At the DFT-PBEsol level, BaHgO2 in P21212 shows a density of 7.64 g/cm³. At the Boltzmann equation in PET-MAD, on a structure that the potential relaxed and DFT didn't level, Cu4TiSe4 in P-43m (temperature: 300) shows a mean phonon thermal conductivity κph at 300 K from the Peierls-Boltzmann equation with a learned interatomic potential of 3.13 W/m·K, a κL along the highest-κL direction (BTE, MLIP, 300 K) of 3.13 W/m·K, a κL along the lowest-κ direction at 300 K (MLIP, BTE) of 3.13 W/m·K, a κL,max/κL,min at 300 K (MLIP, BTE) of 1.00, an isotopically pure mean κL at 300 K (MLIP, BTE) of 3.14 W/m·K and a mode-averaged relative phonon linewidth ⟨Γ/ω⟩ (MLFF + BTE, 300 K) of 4.3 %. According to anisotropic Eliashberg theory in r2SCAN, BaLa3Bi4 in Pm-3m has an anisotropic Migdal–Eliashberg critical temperature Tc calculated with r²SCAN of 0.0 K. At the r2SCAN, static, by perturbation theory level, GaSb(PO4)2 in P1 shows a powder-averaged static SHG coefficient of 1.28 pm/V and a static SHG d_max (parallel polarizations) of 2.85 pm/V. At the DFT (r2SCAN) level, Lu2RuTl in P4/mmm shows a density of 12.43 g/cm³, an energy above the convex hull of competing phases of -53 meV per atom, an E_coh of 4.77 eV atom⁻¹ and a N(EF) of 0.37 per eV per atom. According to hybrid DFT (HSE06), CdIn2Se4 in P2/m has a calculated bandgap of 0.00 eV. When CdIn2Se4 (phase not stated) is measured, the band gap is 1.55 eV (298 K). At the DFT (r2SCAN) level, inverse Heusler Fe2RuSi shows a maximum atomic magnetic moment μ_max of 2.92 Bohr magnetons, a magnetization of 1.27 T, a spin polarization ratio at the Fermi energy (absolute value) of 44 % and an energy gain of the FM state over the most stable alternative spin configuration of 81 meV per magnetic atom. When Fe2RuSi (Fm-3m) is measured, the saturation moment per atom is 1.218 μB (saturation magnetization at 5 K). At the linear response in PBEsol level, Ba2Hg in I4/mmm shows an electron-phonon coupling strength of 0.45. At the DFT (r2SCAN) level, Na2ZnNiO4 in P2/c shows a net spin moment of 0.00 μB per atom. According to DFT-PBEsol, Ta3NbC4 in R-3m has a ρ(300 K) of 17.5 micro-ohm cm. At the DFT (r2SCAN) level, ZnGa3 in Pm-3m shows a calculated bandgap of 0.00 eV. According to DFT-PBE, LaIrSi in I41md has a density of 9.08 g/cm³, an energy above the convex hull of competing phases of 49 meV per atom, an E_coh of 6.31 eV atom⁻¹ and a N(EF) of 0.52 per eV per atom. According to DFT (r2SCAN), Mg3GaN3 in R3m has a density of 3.62 g/cm³, an energy above the convex hull of competing phases of 49 meV per atom and an E_coh of 3.99 eV atom⁻¹. At the DFT (r2SCAN) level, AcNiSn in Pnma shows a density of 9.21 g/cm³, an energy above the convex hull of competing phases of 65 meV per atom, an E_coh of 4.34 eV atom⁻¹ and a N(EF) of 0.76 per eV per atom. According to r2SCAN+rVV10, Hg2PCl2 in C2/m has a ΔEf of -0.63 eV atom⁻¹. According to DFT (r2SCAN), Na5Pb3Sb in P63/mcm has a density of 5.60 g/cm³, an energy above the convex hull of competing phases of 252 meV per atom, an E_coh of 1.95 eV atom⁻¹ and a N(EF) of 0.52 per eV per atom.